[r2SCAN+rVV10] orthorhombic Sc3GaN4 (Pmmm): calculated smallest direct gap = 0.872 eV
[GGA-PBE] monoclinic GaBNP (Pm): mean radius of the first coordination shell around the gallium site = 2.065 Å
[GGA-PBE] rhombohedral CuMnSe2 (R-3m): a-axis lattice constant = 3.713 Å, c-axis length = 18.19 Å, volumetric mass density = 6.341 g/cm3, average nearest-neighbor distance ⟨dNN⟩ = 2.625 Å
[revPBE] orthorhombic barium disulfide (BaS2) (Cmcm): calculated band gap Eg = 1.19 eV; vs expt.: BaS2 (C2/c): band gap = 2.72 eV (nanostructure, diffuse reflectance)
[GGA-PBEsol] trigonal CdZn5Se6 (P3m1) (remark: without LO-TO splitting): ω_max(Γ) = 242 cm-1
[GGA-PBEsol] BaPbTi2O6 (Amm2): enthalpy of formation = -2.82 eV/atom
[PET-MAD-S 1.6 (machine-learned potential)] monoclinic Al4ISe2S (Cm): volume = 30.2 Å3/atom
[r²SCAN] rhombohedral AuCuSn2 (R3), +2% biaxial strain in the (0001) plane: strain perpendicular to the (0001) plane = -1.163 %